Formula	Space group	Case	Functional	Remark	Result	experimental value
ZrSiO4	F-43m, No. 216	-	DFT-PBE	-	polycrystalline shear modulus in the Voigt-Reuss-Hill approximation 19.70 GPa; VRH Young's modulus 55.52 GPa; elastic modulus C11 119.1 GPa; elastic modulus C12 93.03 GPa; elastic modulus C44 25.95 GPa	ZrSiO4 (zircon, I41/amd): shear modulus 109 GPa (single crystal, 298 K, isotropic average, nonmetamict), Young's modulus 195 GPa (ceramic, 298 K, monolithic, average of four samples, flexure load-deflection)
lead titanium oxide PbTiO3	Imma, No. 74	-	DFT-PBE	-	heat of formation -2.3 eV per atom	PbTiO3 (macedonite, P4mm): formation enthalpy -1198.7 kJ/mol (298.15 K)
lutetium yttrium nickel antimonide LuY2Ni3Sb3	P3m1, No. 156	[11-20] axis strained by +2%, remaining dimensions unchanged	DFT-PBE	-	strain-induced change in total energy 4.065 meV atom⁻¹; σ (uniaxial, tension positive) 3.098 GPa	-
gold tin antimonide AuSn8Sb	C222, No. 21	(001) biaxial strain, ε = +1.5%	DFT-PBE	-	cell parameter a 6.768 angstrom; cell length b 12.70 angstrom; c-axis lattice parameter 6.684 angstrom; ρ 7.334 g/cm3; mean NN distance 2.963 angstrom; shortest Au–neighbor distance in the first coordination shell 2.939 angstrom	-
NiIn2 intermetallic	P-3m1, No. 164	-	DFT-PBE	-	heat of formation 0.1 eV per atom	-
YBCO (YBa2Cu3O7)	-	+2% uniaxial strain along [100]	WC	-	theoretical electronic band gap 0.0 eV	-
Fe2CoNi intermetallic	P4/mmm, No. 123	-	DFT (LDA)	-	net magnetization 1.8 μ_B/atom	-
aluminum gallium arsenide Al2GaAs3	I-4m2, No. 119	-	PBE+D3(BJ)	-	theoretical min. direct gap 1.294 eV	-
strontium zirconium tin oxide Sr2ZrSnO6	I4/m, No. 87	-	DFT-PBEsol	-	relative total energy (Pmm2 phase taken as zero) -48.50 meV atom⁻¹	-
Li8Se3O	Pm-3m, No. 221	-	HSE06@PBE	-	theoretical min. direct gap 3.354 eV	-
platinum sulfide PtS2	-	two-dimensional crystal	SCAN	-	theoretical min. direct gap 2.342 eV	-
Pb5S3Se2	R-3m, No. 166	(0001) biaxial strain, ε = +3%	DFT-PBEsol	-	atomic volume 27 Å^3/atom	-
zirconium titanium nitride ZrTiN2	P4/mmm, No. 123	+2.4% biaxial strain parallel to (001), zero out-of-plane strain	PW91	-	electronic density of states near the Fermi level (within about 0.2 eV) 0.456 states/eV per atom; average Fermi velocity 6.806 10⁵ m/s	-
LuZr	Cm	-0.8% uniaxial strain along [010]	DFT-PBEsol	-	distance from zirconium to the furthest atom in its first coordination sphere 3.376 angstrom; average strain perpendicular to the loading direction 0.176 %	-
GeSi3	Cm, No. 8	[001] axis strained by +2%, remaining dimensions unchanged	GFN1-xTB (tight binding)	doubtful	me* 0.35 m_e	-
WZn6TeN8	Pm, No. 6	uniaxial strain ∥ [001]: +1.2%	DFT-PBE	-	strain-induced change in total energy 0.997 meV atom⁻¹; σ (uniaxial, tension positive) 2.070 GPa	-
Ba2ZrSnO6	P4/mmm	-1% uniaxial strain along [001]	HSE06@PBE	-	theoretical min. direct gap 4.407 eV	unstrained BaZr0.5Sn0.5O3 (alloy, Pm-3m): band gap 4.2 eV (UV-vis diffuse reflectance at room temperature)
CoFeNi2 intermetallic	P4mm, No. 99	uniaxial strain ∥ [001]: -2%	MACE-MPA-0 (machine-learned potential)	-	strain-induced change in total energy 2.083 meV atom⁻¹; σ (uniaxial, tension positive) -2.779 GPa	-
vanadium boride VB	Fm-3m, No. 225	uniaxial strain ∥ [110]: -0.75%	PET-OMat-S (machine-learned potential)	-	atomic volume 10 Å^3/atom	unstrained VB (Cmcm): volume 9.43 Å³/atom (diffraction)
calcium strontium zirconium oxide CaSrZr2O6	P4/mmm, No. 123	-	MACE-MPA-0 (machine-learned potential)	without LO-TO splitting	ω_max(Γ) 798 1/cm	-
scandium gallium aluminum nitride ScGaAl2N4	Cm, No. 8	uniaxial strain ∥ [010]: -4.5%	DFT-r2SCAN	-	hole effective mass (harmonic mean over directions) 1.100 m_e; strain-induced change in total energy 21.77 meV atom⁻¹; σ (uniaxial, tension positive) -13.55 GPa	-
barium zinc fluoride BaZnF4	Cmc2_1, No. 36	uniaxial strain ∥ [100]: +1%	DFT-r2SCAN	-	atomic volume 15 Å^3/atom	unstrained BaZnF4 (Cmc21): volume 14.72 Å³/atom (113 K, diffraction)
SnHfS2Se2	Pm, No. 6	(100) biaxial strain, ε = +1.6%	PBE+D3(BJ)	-	cell parameter a 5.823 angstrom; cell length b 3.727 angstrom; c-axis lattice parameter 6.647 angstrom; ρ 5.978 g/cm3; mean NN distance 2.597 angstrom; shortest S–neighbor distance in the first coordination shell 2.521 angstrom	-
Zn3Se2Te	P3m1, No. 156	-	DFT-PBEsol	-	me* 0.09 m_e	-